First-principles data

When chalcopyrite MgSiAs2 in #122 is calculated with GGA-PBEsol, the lowest zone-center optical phonon frequency (negative if imaginary) is 71.04 cm⁻¹.
We ran r²SCAN on ordered Zr0.5Ti0.5Si2 in #59 (ε_biax = +1% in the (010) plane) and found that its volume is 15.7 Å^3/atom.
When AgS in #15 is calculated with GGA-PBEsol, the a-axis length is 6.054 angstrom, the lattice parameter b is 4.229 angstrom, the unit-cell parameter c is 6.200 angstrom, the crystallographic density Dx is 6.115 g cm⁻³, the mean nearest-neighbour (NN) spacing is 2.412 angstrom and the lattice angle β of the conventional cell is 106.7 °.
We ran GGA-PBEsol on Pb2ZrBa3O9 in #164 (in the unit cell of Ba3ZrSn2O9) and found that its mean nearest-neighbour (NN) spacing is 2.225 angstrom and its average Pb-site bond length (6 nearest neighbors) is 2.091 angstrom.
When V2Cu6O7 in #14 is calculated with PBE+U, the volume is 12.6 Å^3/atom.
We ran LDA on a 2D sheet of Sn2Pb2I7Br (remark: doubtful) and found that its ionisation energy is 6.41 eV.
When CdHg2S3 in Imm2 is calculated with Stillinger-Weber (force field), the lowest zone-center optical phonon frequency (negative if imaginary) is 70.37 cm⁻¹.
When In2O3 in #164 is calculated with LAK, the volume is 12.8 Å^3/atom. In the lab, In2O3 (R-3c) shows a volume of 12.61 Å³/atom (diffraction).
We ran GGA-PBE on Nb2Zr4C3N3 in #156 and found that its density of states within about 0.4 eV of the Fermi energy is 0.301 states/eV per atom.
When Cu2PbO2 in C2/c is calculated with GGA-PBE, the distance from copper to the closest atom in its first coordination shell is 1.874 angstrom and the maximum first-shell bond length around copper is 1.879 angstrom.
We ran r²SCAN on Al2B3N3P2 in #8 (at 5 GPa) and found that its a-axis length is 9.693 angstrom, its lattice parameter b is 3.042 angstrom, its unit-cell parameter c is 7.487 angstrom, its crystallographic density Dx is 3.204 g cm⁻³ and its mean nearest-neighbour (NN) spacing is 1.702 angstrom.
When Cu3Al3InSc2O12 in #8 is calculated with LAK, the density of states within about 0.4 eV of the Fermi energy is 0.164 states/eV per atom, the spin polarization around the Fermi energy is -98.46 % and the highest spin magnetic moment among all atomic sites is 0.700 μ_B.
When Cd2MgS3 in #44 (in the unit cell of MgCd2Se3) is calculated with GGA-PBEsol, the mean nearest-neighbour (NN) spacing is 2.591 angstrom and the average S-site bond length (4 nearest neighbors) is 2.614 angstrom.
When PtIrW6 in #123 is calculated with BLYP, the density of states within about 0.2 eV of the Fermi energy is 0.930 states/eV per atom.
When ZrNbCN in P4/mmm (+1% biaxial strain in the (001) plane) is calculated with PET-OMat-S (machine-learned potential), the volume is 12.1 Å^3/atom.
When Al4GaInN6 in #156 is calculated with GGA-PBEsol, the formation enthalpy is -1.06 eV/atom.